First-principles data

CrFeBr6 (space group R3), sheet, 2 layers
functional: DFT-LDA
remark: not the ground state
electron affinity (EA): 6.27 eV

LaSO (space group Cmce, no. 64), (110) facet, 13.4 Å thick film
functional: PBEsol+D3(BJ)
remark: doubtful: it includes the strain energy of another functional's geometry
surface energy γ: 1.31 J m⁻²

manganese iron telluride MnFeTe2 (space group P-3m1, no. 164), (10-10) facet, 10.6 Å thick film
functional: DFT (PBEsol)
remark: doubtful
average DOS within approximately ±0.2 eV of the Fermi level: 0.758 states/eV per atom
DOS spin polarization near EF: -18.84 %

HfTi2Si3C6 (space group Cm, no. 8)
functional: DFT (PBE)
mean nearest-neighbour (NN) distance of hafnium for a coordination number of 4: 2.138 Å
mean nearest-neighbour (NN) distance of titanium for a coordination number of 4: 2.026 Å

In (space group I4/mmm), (100) surface, 10.1 Å film
functional: DFT (PBEsol)
remark: doubtful
average DOS within approximately ±0.2 eV of the Fermi level: 0.558 states/eV per atom

Bi4PO4Cl (space group C2/m)
functional: DFT (PBE)
theoretical bandgap energy: 0.34 eV

titanium nickel germanide TiNiGe2 (space group Pmn21, no. 31), (100) facet, 7.7 Å thick film
functional: DFT-LDA
remark: doubtful: it includes the strain energy of another functional's geometry
surface energy γ: 1.47 J m⁻²

Pt4S2Se3Te3 (space group P3m1, no. 156)
functional: DFT-LDA
average DOS within approximately ±0.4 eV of the Fermi level: 0.329 states/eV per atom

sphalerite-type CdSe, (110) facet, 10.8 Å thick film
functional: DFT (PBEsol)
surface energy γ: 0.34 J m⁻²

SnGeS2Se2 (space group Pm, no. 6)
functional: r²SCAN+rVV10
remark: doubtful
mh* (harmonic average over directions): 0.565 m0

SiS2 (space group Pa-3), (001) surface, 5.7 Å film
functional: PW91
remark: doubtful: the cells may differ in a second way, such as a distortion that only some of them made, so their differences needn't come from the stated change
E_vac − E_VBM: 6.26 eV

In5P4As (space group Imm2), (100) surface, 4.2 Å film
functional: SevenNet-0 (machine-learned potential)
surface energy γ: 0.45 J m⁻²

cubic TiS2 (space group Fd-3m), (001) surface, 7.4 Å film
functional: PET-MAD-S 1.6 (machine-learned potential)
surface energy γ: 0.49 J m⁻²

CO2 (space group P3221), (0001) surface, 7.7 Å film
functional: HSE06@PBE
electron affinity (EA): 3.05 eV

wurtzite InSb (space group P63mc, no. 186), (11-20) facet, 7.0 Å thick film
functional: DFT (PBE)
surface energy γ: 0.33 J m⁻²

tungsten molybdenum silicide W2MoSi6 (space group Fmmm, no. 69), niobium-for-tungsten substitution, 1/6 substitution
functional: DFT (PBE)
substitutional energy: -0.38 eV

Na2ZnGeO4 (space group C2/m)
functional: DFT-LDA
average volume per atom: 10.0 Å³ per atom
experimental value: Na2ZnGeO4 (Pc): volume 13.26 Å³/atom (diffraction)

GeSi3O8 (space group C2, no. 5), neutral germanium-on-silicon antisite (site 2 of 2), 24-atom host supercell, chemical potentials taken from the elemental phases
functional: revPBE+D3(BJ)
remark: doubtful: it includes the strain energy of another functional's geometry
ΔEf: 3.51 eV

lithium copper iron chloride Li4CuFeCl8 (space group C2/m, no. 12)
functional: r2SCAN meta-GGA
average DOS within approximately ±0.4 eV of the Fermi level: 0.137 states/eV per atom
DOS spin polarization near EF: -91.00 %
maximum local spin moment: 3.735 Bohr magnetons

BeNi3Al2 intermetallic (space group Cmmm, no. 65)
functional: PW91
average DOS within approximately ±0.2 eV of the Fermi level: 0.487 states/eV per atom

Mn2Fe3 intermetallic (space group C2/m, no. 12)
functional: DFT (PBEsol)
magnetization M: 1.60 μB/atom

hafnium palladium silicide HfPdSi (space group Pnma, no. 62), (010) facet, 3.9 Å thick film
functional: MACE-MPA-0 (machine-learned potential)
surface energy γ: 1.99 J m⁻²

Fe3WCo2Ni2 (space group Cmm2)
functional: DFT (PBEsol)
magnetization M: 0.97 μB/atom

AsSbSTe2 (space group C2/m, no. 12), (010) facet, 4.0 Å thick film
functional: PET-MAD-S 1.6 (machine-learned potential)
surface energy γ: 0.06 J m⁻²

C54-TiSi2, (110) facet, 8.2 Å thick film
functional: DFT (PBEsol)
average DOS within approximately ±0.2 eV of the Fermi level: 0.563 states/eV per atom

yttrium ruthenium silicide YRu2Si2 (space group I4/mmm, no. 139)
functional: rev-vdW-DF2
average DOS within approximately ±0.4 eV of the Fermi level: 0.494 states/eV per atom

Ag2In3 intermetallic (space group P-3m1, no. 164), neutral indium self-interstitial, periodic cell with 30 atoms
functional: DFT (PBEsol)
remark: doubtful: the cells may differ in a second way, such as a distortion that only some of them made, so their differences needn't come from the stated change
average DOS within approximately ±0.4 eV of the Fermi level: 0.342 states/eV per atom

CuSc intermetallic (space group Cmcm, no. 63), (010) facet, 14.8 Å thick film
functional: DFT (PBEsol)
average nearest-neighbor distance ⟨dNN⟩: 2.645 Å
extent of the slab's atomic coordinates along the surface normal: 12.52 Å
minimum atomic pair distance r_min: 2.613 Å

ZrTiN2 (space group R-3m), neutral Ti vacancy, 28-atom cell, from the pure elements
functional: LAK
remark: doubtful: it includes the strain energy of another functional's geometry
ΔEf: 2.10 eV

MnCo2Au intermetallic (space group Pmm2, no. 25), (110) facet, 8.6 Å thick film
functional: DFT (PBE)
work function: 4.62 eV

SnSiGe2 (space group R3m, no. 160), neutral missing silicon atom, 28-atom host supercell, chemical potentials taken from the elemental phases
functional: MACE-MPA-0 (machine-learned potential)
ΔEf: 0.28 eV

hafnium zirconium titanium oxide Hf2ZrTiO8 (space group P1, no. 1)
functional: MACE-MPA-0 (machine-learned potential)
average volume per atom: 11.6 Å³ per atom